1. Cr3Al in Pm-3n: MACE-MPA-0 (machine-learned potential) (remark: without LO-TO splitting) highest-frequency Γ mode without LO–TO splitting 369 cm-1
2. ordered In<sub>0.4</sub>Ga<sub>0.2</sub>Al<sub>0.4</sub>Sb in R3m, #160: r2SCAN meta-GGA (remark: without LO-TO splitting) highest-frequency Γ mode without LO–TO splitting 322 cm-1
3. As1 Rh1 Zr1 in F-43m, #216: PET-OMAD-S+D3(BJ) (machine-learned potential) (remark: without LO-TO splitting) highest-frequency Γ mode without LO–TO splitting 233 cm-1
4. infinite-layer CaCuO<sub>2</sub>, +0.75% uniaxial strain along [110]: HSE06 hybrid DFT (remark: without LO-TO splitting) highest-frequency Γ mode without LO–TO splitting 587 cm-1 [experimental value: CaCuO2 (infinite-layer, P4/mmm): highest zone-centre phonon 573 cm⁻¹ (film, 300 K, infrared reflectivity)]
5. Mo1 Ni2 in Fd-3m, #227, on the lattice of NbNi2: DFT (PBEsol) (remark: without LO-TO splitting) highest-frequency Γ mode without LO–TO splitting 390 cm-1
6. Ge2 La1 Pt1 Si1 in I4mm, #107: DFT (PBEsol) (remark: without LO-TO splitting) highest-frequency Γ mode without LO–TO splitting 371 cm-1
7. ζ′-Au<sub>5</sub>Sn, at 15 GPa: HSE06 hybrid DFT (remark: without LO-TO splitting) highest-frequency Γ mode without LO–TO splitting 169 cm-1
8. B1 Ga1 Mo2 in P6<sub>3</sub>/mmc, #194: DFT (PBEsol) (remark: without LO-TO splitting) highest-frequency Γ mode without LO–TO splitting 681 cm-1
9. B2 O6 Si1 Sr1 in R-3, #148, on the lattice of CaB2SiO6: MACE-MPA-0 (machine-learned potential) (remark: without LO-TO splitting) highest-frequency Γ mode without LO–TO splitting 1270 cm-1
10. CaPdAlSi2 in I-4m2, +3.6% biaxial strain in the (100) plane: DFT (PBEsol) (remark: without LO-TO splitting) highest-frequency Γ mode without LO–TO splitting 391 cm-1
11. TaPdAl in I4mm: DFT (PBEsol) (remark: without LO-TO splitting) highest-frequency Γ mode without LO–TO splitting 341 cm-1
12. A15 V<sub>3</sub>Au, +1.2% biaxial strain in the (001) plane: MACE-MPA-0 (machine-learned potential) (remark: without LO-TO splitting) highest-frequency Γ mode without LO–TO splitting 206 cm-1